Simulation summary

antiperovskite Sc3InN; PET-OMat-S (machine-learned potential); mean atomic volume: 17.9 Å^3/atom [measured: volume 17.60 Å³/atom (diffraction)]
WAl in P4/nmm, on the lattice of WSi; PET-MAD-S 1.6 (machine-learned potential); lowest zone-center optical phonon frequency (negative if imaginary): 166.9 cm⁻¹
InBiS2 in No. 13; optB86b-vdW (remark: doubtful: it includes the strain energy of another functional's geometry); enthalpy of formation: -0.52 eV atom⁻¹
orthorhombic CsPbBr3 in Pnma, +1.6% uniaxial strain along [001]; HISS; calculated direct band gap: 4.179 eV